cotunnite SrF$_2$ (under +3.6% shear between [001] and [010]) was studied in PBE, where its ε$_s$ equals 11.2. Experimentally, unstrained SrF2 (Fm-3m) has a static permittivity of 6.465 (300 K, capacitance at 1 kHz). Within PET-OMAD-S (machine-learned potential), rhombohedral ZrMoN$_2$ [R-3m] is found to have an isotropic shear modulus μ (Hill approximation) of 83.40 GPa, an aggregate Young's modulus Y (VRH) of 227.7 GPa, an elastic stiffness coefficient c$_{11}$ of 386.9 GPa, an elastic stiffness coefficient c$_{12}$ of 265.1 GPa, an elastic stiffness coefficient c$_{13}$ of 207.4 GPa and an elastic stiffness coefficient c$_{33}$ of 405.5 GPa.